When Y$_{2}$PtIn in P4/mmm is calculated with PET-OMat-S (machine-learned potential) (remark: without LO-TO splitting), the highest optical phonon frequency at Γ is 185 cm-1. We ran PBEsol on Cu substituting for Ru in SrRu2GeAs in I4mm (1 in 10) and found that its electronic DOS in a window of about ±0.4 eV centered on the Fermi energy is 0.437 states/eV per atom. We ran LDA on a (11-20)-oriented NbIrCo surface in P6$_{3}$/mmc (8.4 Å thick) (remark: doubtful: it includes the strain energy of another functional's geometry) and found that its surface energy is 2.80 J/m2. When a gallium dopant on a germanium site (GaGe) (site 4 of 4) in ordered GeS$_{0.25}$Se$_{0.75}$ in P2$_{1}$ (1/16 substitution) is calculated with HSE06 (remark: doubtful: the k-mesh, or the interpolation on it, may be too coarse), the computed largest gap near E$_{F}$ is 0.935 eV. As measured, GeS0.25Se0.75 (alloy, Pnma) has a band gap of 1.27 eV (nanostructure, diffuse reflectance). We ran HSE06 on a silver dopant on a manganese site (AgMn) (11-fold site) in Mn$_{2}$Ge in P6$_{3}$/mmc (25% Ag-doped) and found that its electronic DOS in a window of about ±0.4 eV centered on the Fermi energy is 0.311 states/eV per atom, its spin polarisation of the electronic states near the Fermi level is -11.42 %, its net magnetic moment of the simulation cell (spin only) is 12.89 Bohr magnetons and its maximum local spin moment is 4.455 Bohr magnetons. When a vanadium dopant on a hafnium site (next to 4 S, 1 Se and 1 Te) in ordered HfS$_{1.2}$Se$_{0.4}$Te$_{0.4}$ in Cm (1/10 substitution) is calculated with r²SCAN+rVV10 (remark: doubtful: it includes the strain energy of another functional's geometry), the substitutional energy is 2.30 eV. We ran PBEsol on a sulfur dopant on a bromine site (SBr) in ThPo$_{2}$Br$_{2}$ in C2/m (1/12 substitution) and found that its substitutional energy is 0.73 eV. When a neutral zinc vacancy (VZn) (5-fold site) in Sr$_{2}$Zn$_{3}$Ga$_{4}$Si in P-4m2 (relative to the pure elements, supercell of 30 atoms) is calculated with r²SCAN+rVV10, the defect formation enthalpy ΔH$_{f}$ is 1.21 eV. When the (11-20) surface of SrMg5P4 in P-3m1 (8.4 Å film) is calculated with HISS, the ionization potential (IP) is 4.89 eV. We ran TM on a neutral Pd vacancy (site 2 of 4) in YPd9In2 in P4/mmm (24-atom cell, from the pure elements) (remark: doubtful: it includes the strain energy of another functional's geometry) and found that its defect formation enthalpy ΔH$_{f}$ is 1.56 eV. We ran vdW-DF3-opt1 on HfTaZr in P3m1 and found that its electronic DOS in a window of about ±0.4 eV centered on the Fermi energy is 1.346 states/eV per atom. We ran optPBE-vdW on a (001)-oriented TaPd$_{2}$ surface in I4/mmm (4.2 Å thick) and found that its surface energy is 2.06 J/m2.